With HSE06, we obtain for rock-salt sodium iodide a calculated band gap of 4.65 eV. As measured, NaI (Fm-3m) has a band gap of 5.9 eV (at an uncertain temperature).

With PBEsol, we obtain for ordered Ga0.5Al0.5N (P-4m2) a calculated band gap of 2.71 eV.

Calculations on cadmium telluride (CdTe) with SCAN yield a calculated band gap of 1.02 eV. Experiment gives it a band gap of 1.5 eV (bulk).

Calculations on In2GaN3 (P-3m1) with GW (G0W0@PBE) yield a calculated band gap of 0.95 eV.

With GW (G0W0@PBE), we obtain for half-Heusler NiScSb (F-43m) a calculated band gap of 0.66 eV. Experimentally, it has a band gap of 0.38 eV (Arrhenius fit of resistivity).

Calculations on ScPd2Al (Fm-3m) (on the lattice of ScPd2Sn) with PBEsol yield a calculated band gap of 0.00 eV.

With PBEsol, we obtain for ordered Nb0.25Ta0.75 (P4/mmm) a calculated band gap of 0.00 eV.

With HSE06, we obtain for α-aluminum hydride a calculated band gap of 3.65 eV. As measured, AlH3 (R-3c) has an optical gap of 3.72 eV (powder, UV-vis diffuse reflectance absorption edge).

With r2SCAN+rVV10, we obtain for 2H-silicon carbide (+1% (10-10) biaxial strain) a calculated band gap of 2.53 eV. As measured, unstrained SiC (2H, P63mc) has a band gap of 3.2 eV.

With PBE0@PBE, we obtain for rock-salt BaTe (Fm-3m) (+1.5% uniaxial strain along [001], other dimensions held) a calculated band gap of 2.87 eV.

Calculations on cubic zinc sulfide (+1.5% axial strain in the [001] direction) with HSE06@PBE yield a calculated band gap of 3.35 eV. When unstrained ZnS (sphalerite, F-43m) is measured, the band gap is 3.6 eV (at Γ).

With GW (G0W0@PBE), we obtain for InBN2 (P-4m2) (+0.5% biaxial strain in the (110) plane) a calculated band gap of 1.51 eV.

With HSE06@PBE, we obtain for zinc-blende InP (F-43m) a calculated band gap of 1.33 eV. Measurements on it find a band gap of 1.35 eV (cubic (-43m)).

Calculations on NaLi2Sb (Fm-3m) with r2SCAN yield a calculated band gap of 1.21 eV.

Calculations on rock-salt potassium iodide (P = 1 GPa) with HSE06@PBE yield a calculated band gap of 5.09 eV. Experiment gives KI (rock salt, Fm-3m) at ambient pressure a band gap of 6.34 eV (mostly low-temperature values).

Calculations on zinc-blende boron phosphide (-1% axial strain in the [111] direction) with HSE06 yield a calculated band gap of 1.96 eV. As measured, unstrained BP (F-43m) has a band gap of 2.0 eV (298 K).

Calculations on antifluorite sodium telluride with HSE06@PBE yield a calculated band gap of 2.83 eV.

Calculations on Al3NP2 (P3m1) ((11-20) in-plane biaxial strain of +1.6%, no out-of-plane cell relaxation) with HSE06 yield a calculated band gap of 0.73 eV.

With LDA, we obtain for VTaSi (P3m1) a calculated band gap of 0.00 eV.

Calculations on antifluorite potassium telluride with r2SCANh yield a calculated band gap of 3.17 eV.

Calculations on AlGa2Sb3 (I-4m2) with HSE06@PBE yield a calculated band gap of 1.02 eV.

Calculations on AlBN2 (Pm) (+5.4% shear strain between [010] and [100]) with GW (G0W0@PBE) yield a calculated band gap of 3.00 eV.

With GFN1-xTB (tight binding), we obtain for cubic boron arsenide a calculated band gap of 1.25 eV. As measured, BAs (F-43m) has a band gap of 1.82 eV (zincblende).

Calculations on rutile-type zinc fluoride with HSE06@PBE yield a calculated band gap of 6.06 eV. When ZnF2 (P42/mnm) is measured, the band gap is 7.0 eV.